Computed values

Measurements on FeCr2O4 (Fd-3m) find a shear modulus of 104.9 GPa (chromite, spinel, single crystal, 298 K), a C11 of 322 GPa (chromite, spinel, single crystal, 298 K) and a C12 of 144 GPa (chromite, spinel, single crystal, 298 K). Calculations on chromite (FeCr2O4) with PBE yield an effective isotropic shear modulus μ of 60.1 GPa, an isotropic modulus of elasticity E of 162 GPa, an isotropic transverse contraction ratio of 0.348, a C11 of 238 GPa, a C12 of 148 GPa and a C13 of 148 GPa.
Experimentally, Ba3GeS5 (Pnma) has a band gap of 3.0 eV (orthorhombic, single crystal). With CAM-B3LYP, we obtain for Ba3GeS5 (Pnma) (on the r2SCAN+rVV10 structure) a theoretical band gap of 5.98 eV.
As measured, ScPt3 (Pm-3m) has a formation enthalpy of -380 kJ/mol. With rVV10, we obtain for L12 ScPt3 (Pm-3m) a formation energy from the elements of -1.04 eV/atom.
In the lab, V2O5 (Pmmn) shows an optical gap of 2.2 eV (orthorhombic, single crystal, optical absorption edge). With DD-r2SCANH, we obtain for α-V2O5 (on the r2SCAN+rVV10 structure) a theoretical band gap of 3.73 eV.
Calculations on PtSe2 (P-3m1) with LDA yield a formation energy from the elements of -0.42 eV/atom.
In experiments on LaB6 (Pm-3m), a = 4.16 Å (CaB6 type (D21)). Calculations on LaB6 (Pm-3m) with revPBE+D3 yield an a-axis lattice constant of 4.115 angstrom.
In the lab, Gd (P63/mmc) shows a volume of 33.10 Å³/atom (diffraction). Calculations on hcp Gd (P63/mmc) with AM05 yield a volume of 31.2 Å³ per atom.
With HSE06, we obtain for GdFeO3 (Pnma) (remark: of the electrons alone, at long wavelengths) a refractive index (RI) of 2.26 and a birefringence Δn of 0.0412.